formula & space group & system & experiment & method & remark & result \\
\hline
In4ZnHgO8 & No. 216 & - & - & PBE & doubtful & hole effective mass (harmonic mean over directions) 3.687 m₀ \\
high quartz (silica) & - & - & SiO2 (P42/mnm): optical gap 8.75 eV (single crystal, 290 K, optical absorption threshold) & PBE0 & - & calculated direct band gap 8.313 eV \\
AlCd2Mn & No. 225 & - & - & PET-OMat-S (machine-learned potential) & - & single-crystal elastic constant C11 41.34 GPa; single-crystal elastic constant C12 72.97 GPa; single-crystal elastic constant C44 24.38 GPa \\
anhydrite (calcium sulfate) & No. 63 & - & - & HSE06@PBE & - & calculated bandgap energy 8.11 eV \\
PbSc2Se4 & No. 62 & on the lattice of Sc2PbS4 & - & PBE & - & calculated direct band gap 1.110 eV \\
gray tin (tin) & - & -0.8% uniaxial strain along [001] & - & PET-OMAD-S (machine-learned potential) & - & lowest zone-center optical phonon frequency (negative if imaginary) 183.3 cm⁻¹ \\
gamma′-Ni3Ti & - & - & - & r2SCAN+rVV10 & - & vL (polycrystal) 6.665 km s⁻¹; transverse wave speed cT in a polycrystalline solid 3.656 km s⁻¹; elastic Debye temperature θD 540.2 K \\
V2Nb3Ta3N8 & No. 156 & -2.4% biaxial strain in the (0001) plane & - & LAK & - & calculated bandgap energy 0.00 eV \\